Computed values

Zn5S4Te in P3m1, -2% uniaxial strain along [1-100] by HSE12s -> cell volume per atom 21.5 Å^3/atom
PbTe in P42/mnm, on the lattice of HgTe by PET-MAD-S 1.6+D3(BJ) (machine-learned potential) -> wavenumber of the lowest-lying optical phonon at the Brillouin zone centre (negative if imaginary) -60.99 cm⁻¹
chalcopyrite zinc germanium arsenide by Hartree-Fock -> cell volume per atom 24.1 Å^3/atom [expt.: volume = 22.40 Å³/atom (diffraction)]
In6Pd in P4/mmm by r2SCAN -> ρ 7.710 g/cm^3, average nearest-neighbor distance 2.913 angstrom, unit-cell parameter a 4.533 angstrom, c 8.337 angstrom, mean bond length between the Pd site and its 8 nearest neighbours 2.796 angstrom
Al4P3Sb in P21 by HISS (remark: without LO-TO splitting) -> maximum zone-center phonon frequency (no LO-TO splitting) 447 cm⁻¹
AgHfSc2 in P4/mmm by r2SCAN -> wavenumber of the lowest-lying optical phonon at the Brillouin zone centre (negative if imaginary) 89.28 cm⁻¹
Ta3Nb3As3Sb2P in C2, -1.5% biaxial strain in the (001) plane by PET-MAD-S 1.6+D3(BJ) (machine-learned potential) (remark: without LO-TO splitting) -> maximum zone-center phonon frequency (no LO-TO splitting) 351 cm⁻¹
CdMn4Nb in F-43m, on the lattice of NbMn4In by r2SCAN -> wavenumber of the lowest-lying optical phonon at the Brillouin zone centre (negative if imaginary) -67.25 cm⁻¹
C3GeSi4 in P-43m by r2SCAN -> unit-cell parameter a 4.661 angstrom, ρ 3.625 g/cm^3, average nearest-neighbor distance 1.995 angstrom, smallest first-neighbour distance of carbon 1.966 angstrom, first-shell C bond distance (max.) 1.966 angstrom
InLaOSe2 in P4/nmm by HSE06 -> heat of formation -1.95 eV atom⁻¹
Ca2Pd2Zn in Immm by r2SCAN -> heat of formation -0.70 eV atom⁻¹
CuOTeY in P4/nmm by PBEsol (remark: without LO-TO splitting) -> maximum zone-center phonon frequency (no LO-TO splitting) 489 cm⁻¹
HMo2 in I41/amd, on the lattice of V2H by PBEsol+DMFT -> maximum PM-phase persistent d-shell moment 0.106 μB, largest instantaneous d-shell moment m_inst 1.717 μB, quasiparticle mass renormalization 1.096
MgNY3 in Pm-3m, +3% biaxial strain in the (001) plane by PBEsol -> strain energy E_s 15.93 meV per atom, average of the two in-plane principal stresses (tension taken as positive) 3.542 GPa
CaZn2PCl3 in Pm by HSE06 -> calculated energy gap 2.79 eV
rutile VO2 in P42/mnm, +2% uniaxial strain along [110] by r2SCAN -> calculated energy gap 0.00 eV [expt.: unstrained VO2 (P21/c): band gap = 0.6 eV (298 K)]
AgS4Sn2Y in P2/m, +2% uniaxial strain along [001], other dimensions held by PBEsol -> wavenumber of the lowest-lying optical phonon at the Brillouin zone centre (negative if imaginary) -41.37 cm⁻¹
TeTi5 in Cmmm, at 4 GPa by LDA -> N(E) within ~0.2 eV of E_F 1.327 states/eV per atom
Si7Sn in R3m by r2SCAN (remark: without LO-TO splitting) -> maximum zone-center phonon frequency (no LO-TO splitting) 501 cm⁻¹
gamma-NOTa, -2.4% biaxial strain in the (100) plane by PBEsol -> cell volume per atom 13.1 Å^3/atom [expt.: unstrained NOTa (C2/m): volume = 13.51 Å³/atom (diffraction)]
AuBaSn in P-6m2 by LDA -> N(E) within ~0.2 eV of E_F 0.455 states/eV per atom, Fermi velocity averaged over the Fermi surface 4.918 10⁵ m/s
Ca5NbO6 in C2/m by r²SCAN+D3(BJ)-ATM -> heat of formation -2.90 eV atom⁻¹
CsCaSb in P4/nmm, on the lattice of CsSrSb by DD-RSH-CAM -> calculated energy gap 1.99 eV
B2Ba3O12Sn3 in P-62m, on the lattice of Ba3B2Ti3O12 by DSH -> calculated smallest valence-to-conduction band gap at the same k-point 7.024 eV
Br6Ca2Pb in C2/m, +2.4% biaxial strain in the (001) plane by r²SCAN+D3(BJ) -> unit-cell parameter a 18.03 angstrom, lattice parameter b 4.392 angstrom, c 7.904 angstrom, ρ 4.101 g/cm^3, average nearest-neighbor distance 2.923 angstrom, smallest first-neighbour distance of bromine 2.903 angstrom
AgAlTi6 in P-6m2 by PBEsol -> Voigt–Reuss–Hill shear modulus 47.12 GPa, polycrystalline Young's modulus (Hill) 125.4 GPa, elastic constant C11 186.8 GPa, elastic constant C12 105.7 GPa, elastic constant C13 76.52 GPa, elastic constant C33 219.8 GPa
HfS4Se2Sn2 in Cm, -1.2% biaxial strain in the (001) plane by LDA -> calculated energy gap 0.21 eV
hcp nickel by BLYP -> net magnetization 0.64 μB per atom [expt.: Ni (Fm-3m): saturation moment per atom = 0.6 μB (bulk value)]
delafossite copper aluminum oxide in R-3m, +1% biaxial strain in the (10-10) plane by r2SCAN -> wavenumber of the lowest-lying optical phonon at the Brillouin zone centre (negative if imaginary) 158.6 cm⁻¹, mean high-frequency relative permittivity 5.245, direction-averaged n(0) 2.290 [expt.: unstrained CuAlO2 (R-3m): electronic permittivity = 3.6 (single crystal, along c, refractive index from interference fringes)]
HfZr3Br8 in R3m by v2-sregTM -> directionally averaged hole effective mass (harmonic mean) 0.620 m₀
Ca2OPo in P4/nmm by r2SCAN -> wavenumber of the lowest-lying optical phonon at the Brillouin zone centre (negative if imaginary) 47.61 cm⁻¹, mean high-frequency relative permittivity 5.758, direction-averaged n(0) 2.400, signed birefringence (n_ε − n_ω) -0.152
NiRhSc2 in P4/mmm by r²SCAN+rVV10 -> heat of formation -0.77 eV atom⁻¹